Calculated properties

compound  space group  case  functional  remark  result  observed
Nb3SiSe6  Pnma  -  r²SCAN+rVV10  -  net spin moment 0.0 μB per atom  -
ScSeS  #12  -  DFT-r2SCAN  -  bulk modulus K 70 GPa  -
As4S3  Pnma  (112) surface  r²SCAN+rVV10  -  surface energy 0.2 J/m²  -
CuAlGeSiP4  Pc  -  DFT-HSE06  -  calculated Eg 1.3 eV  -
PdGaF7  #2  -  an optimally tuned hybrid with spin-orbit coupling  -  calculated Eg 5.0 eV  -
TiVSb4  #124  -  DFT-r2SCAN  -  net spin moment 0.0 μB per atom  -
scandium oxysulfide  #194  -  DFT-r2SCAN  -  theoretical density 3.78 g/cm^3; energy above the convex hull of competing phases -34 meV/atom; energy of cohesion 6.68 eV per atom  -
K3Al2H6F3  #176  -  r²SCAN+rVV10  -  theoretical density 1.43 g/cm^3; energy of cohesion 3.25 eV per atom  -
Ca4Pd3Si  Im-3m  -  a learned potential, on a structure that the potential relaxed and DFT didn't  -  mean atomic volume of the structure optimised with a machine-learned potential and not with DFT 21.70 Å³ per atom; MLIP formation energy (MLIP-relaxed structure, no DFT relaxation) -0.528 eV per atom; MLIP energy above competing phases (MLIP-relaxed structure, no DFT relaxation) 163 meV/atom  -
BaGeSi5N8  #31  -  DFT-HSE06  -  calculated Eg 4.6 eV  -
Ba4MnIr4Cu  #10  -  DFT-r2SCAN  -  theoretical density 7.20 g/cm^3; energy above the convex hull of competing phases 86 meV/atom; energy of cohesion 4.59 eV per atom; N(EF) 0.58 per eV per atom  -
Ga2Si2O7  #15  carriers: electrons  DFT-HSE06  -  HSE06 conduction-band effective mass in the light-mass direction 0.38 m_e; maximum eigenvalue of the electron effective mass tensor at the HSE06 level 0.47 m_e; assured DOS mass md* for electrons from HSE06 0.41 m_e; HSE06 conduction-band complexity factor 1; assured n-type complexity factor calculated with the HSE06 hybrid functional 1; minimum same-k energy spacing from the lowest conduction band to the next near the conduction band minimum in HSE06 2.01 eV  -
A15 Nb3Pt  -  (310) slab  DFT-r2SCAN  -  surface energy 2.6 J/m²  -
Al3HS4  #5  -  DFT-HSE06  -  calculated Eg 3.2 eV  -
AgHf2Te2  #139  -  r²SCAN+D4  the magnetic order is undecided  site magnetic moment (max.) 0.25 μ_B; saturation magnetization 0.00 T; spin polarization ratio at the Fermi energy (absolute value) 0.00 %; energy by which FM order is favored over the best competing order -3.3 meV per magnetic atom  -
TiHgGa2  #123  (111) slab  DFT-r2SCAN  -  vacuum work function 4.5 eV  -
pyrite-type tin dioxide  -  -  DFT-HSE06  -  average volume per atom 11 Å³ per atom  SnO2 (P42/mnm): volume = 11.92 Å³/atom (diffraction)
GeIr2O6  #136  -  DFT-r2SCAN  -  average volume per atom 10 Å³ per atom  -
HoCoGa5  #123  interstitial H atom  DFT-r2SCAN  4f moments left out  single-atom hydrogen binding energy in the host -0.61 eV; ΔV on adding one H atom 3.4 Å³; net spin moment change of the simulation cell after inserting one hydrogen atom 0.00 μ_B  -
ScCo2As  #225  -  DFT-r2SCAN  -  E_form -0.4 eV per atom  -
cubic Y2O3  Ia-3  -  r²SCAN+rVV10  -  net spin moment 0.0 μB per atom  -
Bi2CrO4(SeO4)2  #15  -  DFT-HSE06  -  calculated minimum vertical gap between the valence and conduction bands 3.76 eV; calculated band gap including spin-orbit coupling 3.47 eV  -
VFePt2  #123  -  DFT-r2SCAN  -  bulk modulus K 237 GPa  -
Zr2Ru3OsSi2  #160  -  DFT-r2SCAN  -  clamped-ion permittivity ε∞ computed with the r2SCAN functional 25.79  -
CuGa3Te5  #198  -  r²SCAN+rVV10  -  G-modulus 20 GPa; tensile modulus 49 GPa  -
KNa2BiO4  #13  -  r²SCAN+rVV10  -  net spin moment 0.0 μB per atom  -
LiBi4S7  C2/m  -  r²SCAN+rVV10  -  E_form -0.5 eV per atom  -
copper selenophosphate  #121  -  DFT-r2SCAN  -  E_form -0.2 eV per atom  -
CuZnGeO4  #91  -  r²SCANh  -  net spin moment 0.0 μB per atom  -
Ni8P8H  P1  no spin  DFT-r2SCAN  -  average volume per atom 12 Å³ per atom  -
MgCo10Zn4Si5  #123  -  DFT-r2SCAN  -  average volume per atom 11 Å³ per atom  -
Hf2W3Ru  #166  (11-20) slab  DFT-r2SCAN  -  surface energy 3.1 J/m²  -